rev-vdW-DF2 gives wurtzite InAs in P6_3mc, No. 186 (remark: without LO-TO splitting) an ω_max(Γ) of 207 1/cm. In experiments on InAs (P63mc), the highest zone-centre phonon is 217.2 cm⁻¹ (nanostructure, 78 K, Raman scattering).
HSE12s predicts that δ-AuSn (+1% uniaxial strain along [11-20]) (remark: doubtful: differences from other cells or methods may come from unequal k-meshes, smearings or other settings) has an E(ε) − E(0) of 0.552 meV per atom and a uniaxial stress σ (positive in tension) of 0.796 GPa.
r2SCAN predicts that FrIrF6 in R-3, No. 148 has a D_calc of 5.931 g/cm³, an average nearest-neighbor distance of 2.052 Å, a c lattice constant of 8.083 Å and a ⟨dNN⟩ (Ir site, 6-fold coordination) of 1.891 Å.
rMS-RPBEl gives delafossite AgInO2 in R-3m, No. 166 a volume per atom of 15.2 Å³ per atom. Measurements on it find a volume of 14.63 Å³/atom (diffraction).
PET-OMAD-S+D3(BJ) (machine-learned potential) gives BiSeCl in R3m, No. 160 a lattice thermal conductivity at 300 K, averaged over x, y and z of 3.252 W/mK, a κph(300 K) perpendicular to the c axis of 4.189 W/mK, a c-axis κ_lat at 300 K of 1.379 W/mK and a Tr(κL)/3 at 300 K with zero isotopic mass variance of 3.278 W/mK.
r2SCAN predicts that MoRuIrO6 in P3m1, No. 156 (+0.5% biaxial strain in the (0001) plane) has a magnetic moment of 0.21 μB per atom.
LDA predicts that Bi4SOSe2Cl4 in Cm has a me* of 0.79 m0.
HISS predicts that stannite Cu2ZnSnSe4 (-1% biaxial strain in the (110) plane) has a calculated lowest direct band-gap energy E_dir of 1.187 eV, an E(ε) − E(0) of 1.810 meV per atom and an average of the two in-plane principal stresses (tension taken as positive) of -1.259 GPa. As measured, unstrained Cu2ZnSnSe4 (tetragonal, I-4) has a band gap of 1.0 eV.